Task: estimate the DFT-PBEsol result for GeLiPb [P63/mmc] (remark: doubtful).
Answer: density of states within about 0.2 eV of the Fermi level 0.410 states/eV per atom

Task: estimate the PBE+D3(BJ) result for MoS2Se2Sn [P3m1].
Answer: volume 20.7 Å³ per atom

Q: What does PW91 give for rutile SnO2 [P42/mnm] (-3% biaxial strain in the (001) plane)?
A: The volume is 12.5 Å³ per atom.
Experimentally, unstrained SnO2 (P42/mnm) has a volume of 11.92 Å³/atom (diffraction).

Q: What does MACE-MPA-0 (machine-learned potential) give for CaHfNaNbO6 [F-43m]?
A: The volume is 13.4 Å³ per atom.

Q: What does HSE06@PBE give for BaMgSe2 [R-3m] (external pressure of 4 GPa)?
A: The calculated smallest direct gap is 3.036 eV.

Task: estimate the DFT-r2SCAN result for C2SiTi [P3m1].
Answer: mean electron effective mass 0.90 electron masses

Q: What does DFT-r2SCAN give for CdMg2O4Zn [P4mm]?
A: The calculated band gap is 0.00 eV.

Task: estimate the DFT-PBEsol result for Nb2Ta2CN3 [Cmmm].
Answer: density 11.72 g/cm³, mean distance to the nearest neighbour 2.173 Å, lattice constant a 6.238 Å, lattice constant b 8.794 Å, lattice constant c 3.108 Å and mean distance from the Ta site to its 6 nearest neighbours 2.201 Å